GGA-PBE predicts that rhombohedral PbSb2S2Te2 (No. 166) (remark: doubtful: the gap is so narrow that the bands may be crossed or inverted) has a calculated Eg of 0.13 eV.
PET-OMAD-S (machine-learned potential) predicts that tetragonal Ba3Si2 (No. 96) has a heat of formation of -0.41 eV atom⁻¹.
HSE06@PBE predicts that tetragonal LuBi2O4Cl (No. 123) (ε_biax = -0.5% in the (001) plane) has a calculated Eg of 2.57 eV.
PW91 gives trigonal Nd2O3 (No. 164) a maximum spin magnetic moment on a single atom of 2.979 μB. In the lab, it shows an ordered moment of 1.87 μB (trigonal A-type, ceramic, for Nd, 0.28 K, neutron powder diffraction).
bond-order (force field) predicts that zinc-blende ZnTe (ε_biax = +1% in the (110) plane) has a volume per atom of 27.7 Å³/atom. Measurements on unstrained ZnTe (F-43m) find a volume of 28.22 Å³/atom (diffraction).
LDA gives WMoSe4 (P-3m1) (-1% uniaxial strain along [11-20]) a calculated Eg^dir of 1.376 eV. In experiments on unstrained WMoSe4 (alloy, P63/mmc), the smallest direct gap is 1.56 eV (optical absorption at room temperature).
AM05 gives rhombohedral K4AlTaCl12 (No. 166) ((10-10) plane strained biaxially by +2.4%, remaining dimensions unchanged) (remark: doubtful) a CBM effective mass of 1.82 m0.
r²SCAN+D3(BJ) predicts that Hf3SSe5 (R3) (+1% biaxial strain in the (0001) plane) has an a of 6.511 Å, a lattice parameter c of 18.41 Å, a calculated density of 7.093 g/cm3, an average nearest-neighbor distance of 2.611 Å, a d_min(S–first shell) of 2.541 Å and a longest center-to-vertex distance in the S coordination polyhedron of 2.541 Å.
EAM (force field) predicts that orthorhombic FePtPdNi (No. 65) (ε_biax = +1.5% in the (001) plane) has a volume per atom of 13.0 Å³/atom.
PW91 gives monoclinic TaNb2C3 (No. 12) (C2/m ordered phase) a calculated Eg of 0.00 eV.
GGA-PBEsol predicts that tetragonal Ta2Si (No. 140) (ε_biax = -1% in the (100) plane) (remark: doubtful: it includes the strain energy of another functional's geometry) has a total energy per atom referenced to zero strain of 8.999 meV atom⁻¹.
PW91 predicts that MnMg2In (Fm-3m) has a heat of formation of 0.16 eV atom⁻¹.